Calculated properties

Within MS1, a (010)-cut slab of TiCoNi2Al2 (about 12 Å thick, orientation given in the ordered crystal's axes, with germanium in place of the outermost aluminum) is found to have a mean density of states in a window of roughly ±0.2 eV centred on E_F of 0.630 states/eV per atom.
A (100)-cut slab of YPdBC (about 9 Å thick, orientation given in the ordered crystal's axes, with copper in place of the outermost palladium) was studied in DFT-r2SCAN, where its mean density of states in a window of roughly ±0.2 eV centred on E_F equals 0.299 states/eV per atom.
Within DFT-HSE06, Hf3NbCN2(010) surface (Imm2, no. 44) (9.0 Å thin film) is found to have a mean density of states in a window of roughly ±0.2 eV centred on E_F of 0.458 states/eV per atom.
PtCu3 (P63/mmc, no. 194) was studied in DFT-r2SCAN, where its mean density of states in a window of roughly ±0.2 eV centred on E_F equals 0.340 states/eV per atom.
Within v2-sregTM, AuSn4Sb2(110) surface (C2/m, no. 12) (7.9 Å thin film) is found to have a mean density of states in a window of roughly ±0.2 eV centred on E_F of 0.339 states/eV per atom.
TbCuSb2 (P4/nmm, no. 129) was studied in DFT-r2SCAN, where its mean density of states in a window of roughly ±0.2 eV centred on E_F equals 1.677 states/eV per atom, its spin polarisation near the Fermi level equals -82.00 % and its maximum site-projected spin moment equals 5.771 μ_B. In the lab, it shows an ordered moment of 7.8 μB (for Tb, 1.4 K, neutron powder diffraction).
The (101) surface of Sc5Si3 (I4/mcm) (4.8 Å film) was studied in r2SCAN+rVV10, where its mean density of states in a window of roughly ±0.2 eV centred on E_F equals 1.133 states/eV per atom.
Mg3Ir2PtIn3 (P-62m, no. 189) was studied in TM, where its mean density of states in a window of roughly ±0.2 eV centred on E_F equals 0.435 states/eV per atom.
Within DFT-PBEsol, Mg3La3AuIn2(10-10) surface (P-62m, no. 189) (13.3 Å thin film) is found to have a mean density of states in a window of roughly ±0.2 eV centred on E_F of 1.139 states/eV per atom.
Within DFT (LDA), WZnAl2(100) surface (I-4m2, no. 119) (5.5 Å thin film) is found to have a mean density of states in a window of roughly ±0.2 eV centred on E_F of 0.897 states/eV per atom.
Within r2SCAN+D3(BJ), a 2D sheet of 1T-TiSSe (thickness of 3 layers) is found to have a mean density of states in a window of roughly ±0.2 eV centred on E_F of 0.183 states/eV per atom.
Within DFT-PBEsol, Nb5Cu(101) surface (P4/mmm, no. 123) (12.4 Å thin film) is found to have a mean density of states in a window of roughly ±0.2 eV centred on E_F of 1.010 states/eV per atom.